- rutile TaO2 (P42/mnm), -3.6% biaxial strain in the (110) plane, other dimensions held: optB88-vdW calculated energy band gap 0.00 eV [lab value: TaO2 (P42/mnm): band gap = 0.3 eV (film, spectroscopic ellipsometry)]
- hexagonal In4Co2Y3 (P-6): r2SCAN+rVV10 calculated energy band gap 0.00 eV
- ZnGaAlS4 (I-4), -2.4% biaxial strain in the (001) plane: PBEsol+D3(BJ) calculated energy band gap 2.83 eV
- trigonal PbBeNa2P2 (P3m1), (0001) plane strained biaxially by -1%: DFT (LDA) (remark: doubtful: the gap is so narrow that the bands may be crossed or inverted) calculated energy band gap 0.09 eV
- orthorhombic Fe4EuCaSi4 (Cmmm), (010) plane strained biaxially by -2%: DFT-HSE06 calculated energy band gap 0.00 eV
- YbPt5 (Cm), +1% biaxial strain in the (001) plane: DFT-HSE06 calculated energy band gap 0.00 eV
- tetragonal AmOCl (americium oxychloride) (P4/nmm), +1.5% [110] uniaxial strain: DFT-HSE06 (remark: doubtful) calculated energy band gap 2.27 eV
- tetragonal Al4PtNiIr4Mn2Zr4 (I-42m): HSE03 calculated energy band gap 0.00 eV
- SiS2 (C2/m): DFT-PBEsol calculated energy band gap 0.87 eV
- rhombohedral SnLa2CaO6 (R-3): DFT-r2SCAN calculated energy band gap 4.79 eV
- tetragonal NiPd2Fe4Mn (P4/mmm), +2.4% [100] uniaxial strain, lateral dimensions fixed: DFT-r2SCAN calculated energy band gap 0.00 eV
- monoclinic ordered RuAs1.5P0.5 (Pm), (001) plane strained biaxially by +2.4%: r2SCAN0 calculated energy band gap 1.56 eV
- orthorhombic Ga2S2ClI (Pmm2): DFT-HSE06 calculated energy band gap 1.43 eV
- tetragonal PtPd2Yb (P4/mmm), +1.6% biaxial strain in (001), no Poisson relaxation: DFT-PBEsol (remark: 4f levels left out) calculated energy band gap 0.00 eV
- monoclinic C3H9ISn (P21/m), at 3 GPa: DD-r2SCANH calculated energy band gap 5.53 eV
- cubic CsPbF3 (Pm-3m): LDA (VWN) calculated energy band gap 2.63 eV